tetragonal La2AsTe (space group P4/mmm, #123) | MACE-MPA-0 (machine-learned potential) | volume: 31.8 Å³/atom
rhombohedral Cd3Hg2Se5 (space group R3m, #160) | HSE | volume: 29.2 Å³/atom
orthorhombic Mg6Si3Ge (space group Amm2, #38) | TM | volume: 18.7 Å³/atom
orthorhombic NiAuSn8Sb10 (space group Cmmm, #65) | r²SCAN | volume: 27.3 Å³/atom
SrAuSn (space group P-6m2) | r²SCAN | volume: 27.3 Å³/atom [lab value: SrAuSn (Pnma): volume = 25.91 Å³/atom (diffraction)]
orthorhombic La5FeAg2 (space group Pbam, #55) | GGA-PBEsol | volume: 28.2 Å³/atom
SrLaAu3 (space group Cmcm) | r²SCAN | volume: 26.9 Å³/atom
orthorhombic SrPdZn (space group Pnma, #62) | r²SCAN | volume: 22.2 Å³/atom
hexagonal Ti2PtNiAl2 (space group P-6m2, #187) | r²SCAN | volume: 14.6 Å³/atom
tetragonal Bi2O2ClBr (space group P4mm, #99) | r2SCAN+rVV10 | volume: 19.7 Å³/atom
tetragonal Hf2Zr2Ir2CoNi (space group P-4m2, #115) | SevenNet-l3i5 (machine-learned potential) | volume: 17.2 Å³/atom
orthorhombic Pb4SeTe2S (space group Cmmm, #65) | AM05 | volume: 30.7 Å³/atom